Simulation summary

tetragonal CuTaZr (I4mm) by DFT-PBEsol => lattice constant a 2.881 Å, lattice constant c 12.23 Å, density 10.99 g/cm³, mean distance to the nearest neighbour 2.766 Å, shortest distance between two atoms 2.719 Å
monoclinic AlGa2N6Sc3 (Cm), sulfur atom occupying a nitrogen lattice site (site 4 of 6), on 1 of 18 sublattice sites by DFT-PBE => lattice constant a 11.73 Å, lattice constant b 3.393 Å, lattice constant c 7.883 Å, mean distance from the doped site to its 4 nearest neighbours 2.410 Å, change in volume per atom 1.805 %
wurtzite SZn (P6_3mc), gallium atom occupying a zinc lattice site, 25% Ga doping by DFT-PBEsol => lattice constant a 3.809 Å, lattice constant c 6.461 Å, mean distance from the doped site to its 4 nearest neighbours 2.473 Å, change in volume per atom 5.672 %
MgAg3 (I4/mmm) by DFT-PBEsol => lattice constant a 4.068 Å, lattice constant c 8.196 Å, density 8.521 g/cm³, mean distance to the nearest neighbour 2.876 Å, shortest distance between two atoms 2.876 Å
trigonal Mo2SSe3 (P3m1), phosphorus atom occupying a sulfur lattice site, on 1 of 4 sublattice sites by r2SCAN+D3(BJ) => lattice constant a 3.283 Å, lattice constant c 12.63 Å, mean distance from the doped site to its 3 nearest neighbours 2.407 Å, change in volume per atom -0.758 %
laitakarite (Bi4Se3), lead atom occupying a bismuth lattice site (next to 6 Se), 25% Pb doping by rev-vdW-DF2 => lattice constant a 4.196 Å, lattice constant c 41.58 Å, mean distance from the doped site to its 6 nearest neighbours 3.075 Å
WC-type VN (P-6m2), C substituting for N, 12.5% C by DFT-PBE => lattice constant a 2.751 Å, lattice constant c 2.646 Å, mean distance from the doped site to its 6 nearest neighbours 2.067 Å, change in volume per atom 0.855 %
zinc-blende GaSb (F-43m) by DFT-r2SCAN => lattice constant a 6.133 Å; vs experimental value: a = 6.12 Å (zincblende, 293 K)
Cu2Ga2S3Se (C2) by DFT-PBEsol => lattice constant a 11.95 Å, lattice constant b 5.370 Å, lattice constant c 5.385 Å, β of the conventional cell 116.6 °
monoclinic NbS4Sn (P2/m) by PBE+D3(BJ) => lattice constant a 5.603 Å, lattice constant b 3.507 Å, lattice constant c 6.448 Å
hexagonal Mo3S8Ta (P-6m2) by PBE+D3(BJ) => lattice constant a 3.187 Å, lattice constant c 24.04 Å
tetragonal Ba2CaO6W (I4/m) by DFT-PBEsol => lattice constant a 5.887 Å, lattice constant c 8.428 Å; vs experimental value: a = 5.93, c = 8.397 Å (diffraction)
La3Al (Pm-3m), Hf substituting for La, 1 in 24 by DFT-PBEsol => lattice constant a 4.856 Å, mean distance from the doped site to its 12 nearest neighbours 3.329 Å, change in volume per atom -1.578 %
monoclinic Ge2N4Si (Pm), carbon atom occupying a nitrogen lattice site (site 3 of 8), on 1 of 16 sublattice sites by DFT-PBEsol => lattice constant a 7.947 Å, lattice constant b 3.040 Å, lattice constant c 7.907 Å, mean distance from the doped site to its 3 nearest neighbours 1.868 Å, change in volume per atom 1.028 %
MgZnO2 (R-3m), F substituting for O, 1 in 14 by DFT-PBEsol => lattice constant a 3.034 Å, lattice constant c 14.79 Å, mean distance from the doped site to its 6 nearest neighbours 2.258 Å, change in volume per atom 3.120 %
S3Ti, 2D sheet by DFT-r2SCAN => lattice constant a 3.416 Å, lattice constant b 5.038 Å, height between the outermost atoms 5.664 Å
delafossite PdCoO2 (R-3m), N substituting for O, 7.14% N by DFT-PBE => lattice constant a 2.861 Å, lattice constant c 17.82 Å, mean distance from the doped site to its 4 nearest neighbours 1.878 Å, change in volume per atom -0.156 %
tetragonal GaTe2Tl (I4/mcm) by DFT-r2SCAN => lattice constant a 8.590 Å, lattice constant c 6.885 Å, density 6.921 g/cm³, mean distance to the nearest neighbour 2.853 Å, shortest distance between two atoms 2.656 Å; vs experimental value: a = 8.429 Å
orthorhombic GePdPtSi (Pmc2_1) by DFT-PBEsol => lattice constant a 3.582 Å, lattice constant b 6.089 Å, lattice constant c 5.633 Å, density 10.87 g/cm³, mean distance to the nearest neighbour 2.458 Å, shortest distance between two atoms 2.431 Å
hexagonal diamond Si, -1.5% biaxial strain in the (0001) plane by DFT-PBEsol => lattice constant a 3.769 Å, lattice constant c 6.364 Å; vs experimental value: unstrained Si (δ-Si, α-La type, P63/mmc): a = 3.8, c = 6.28 Å (decompressed from β-Si)
rhombohedral GeSi (R3m), gallium atom occupying a silicon lattice site (next to 3 Ge and 1 Si), biaxially strained by +2.4% in the (0001) plane ({111} in cubic notation), substituted fraction 1/16 by DFT-PBEsol => lattice constant a 8.044 Å, lattice constant c 9.552 Å, mean distance from the doped site to its 4 nearest neighbours 2.458 Å, change in volume per atom 0.163 %
Zn6S2Se3Te (P3m1), As substituting for Se (site 1 of 3), 1 in 9 by DFT-r2SCAN => lattice constant a 3.977 Å, lattice constant c 19.74 Å, mean distance from the doped site to its 4 nearest neighbours 2.383 Å, change in volume per atom -0.222 %
tetragonal C2HfTa (P4/mmm), nitrogen atom occupying a carbon lattice site (next to 2 Hf and 4 Ta), 6.25% N doping by DFT-r2SCAN => lattice constant a 3.218 Å, lattice constant c 4.518 Å, mean distance from the doped site to its 6 nearest neighbours 2.324 Å, change in volume per atom -0.150 %
rhombohedral Ga3In2P5 (R3m), mercury atom occupying an indium lattice site (site 2 of 2), 12.5% Hg doping by DFT-PBEsol => lattice constant a 3.950 Å, lattice constant c 49.03 Å, mean distance from the doped site to its 4 nearest neighbours 2.494 Å, change in volume per atom -0.440 %
2H-SSeW, nitrogen atom occupying a sulfur lattice site, on 1 of 8 sublattice sites by r2SCAN+D3(BJ) => lattice constant a 3.221 Å, lattice constant c 12.65 Å, mean distance from the doped site to its 3 nearest neighbours 2.006 Å, change in volume per atom -1.164 %
orthorhombic CoGe2Pt (Pmn2_1) by DFT-PBE => lattice constant a 3.612 Å, lattice constant b 5.433 Å, lattice constant c 6.162 Å, density 10.97 g/cm³, mean distance to the nearest neighbour 2.427 Å, shortest distance between two atoms 2.424 Å
sulvanite Cu3NbSe4, rhenium atom occupying a niobium lattice site, on 1 of 4 sublattice sites by DFT-r2SCAN => lattice constant a 5.664 Å, mean distance from the doped site to its 4 nearest neighbours 2.400 Å, change in volume per atom -0.037 %
defect chalcopyrite HgIn2Se4, gold atom occupying a mercury lattice site, on 1 of 5 sublattice sites by DFT-PBEsol => lattice constant a 5.805 Å, lattice constant c 11.54 Å, mean distance from the doped site to its 4 nearest neighbours 2.578 Å, change in volume per atom -1.279 %
monoclinic GeO8Si3 (C2), antimony atom occupying a silicon lattice site (site 2 of 2), on 1 of 6 sublattice sites by DFT-PBEsol => lattice constant a 7.340 Å, lattice constant b 6.939 Å, lattice constant c 7.352 Å, mean distance from the doped site to its 4 nearest neighbours 1.976 Å
orthorhombic AlGa3N4 (Pmc2_1) by DFT-PBE => lattice constant a 3.195 Å, lattice constant b 11.06 Å, lattice constant c 5.194 Å, density 5.285 g/cm³, mean distance to the nearest neighbour 1.934 Å, mean distance from Al to its 4 nearest neighbours 1.910 Å
monoclinic AlGa2InO6 (Cm), cadmium atom occupying a gallium lattice site (site 1 of 2), on 1 of 6 sublattice sites by DFT-PBEsol => lattice constant a 12.55 Å, lattice constant b 3.129 Å, lattice constant c 5.932 Å, mean distance from the doped site to its 4 nearest neighbours 2.105 Å, change in volume per atom 2.622 %
monoclinic STeW (Cm) by PBE+D3(BJ) => lattice constant a 13.57 Å, lattice constant b 3.335 Å, lattice constant c 10.28 Å, density 8.862 g/cm³, mean distance to the nearest neighbour 2.502 Å, β of the conventional cell 123.9 °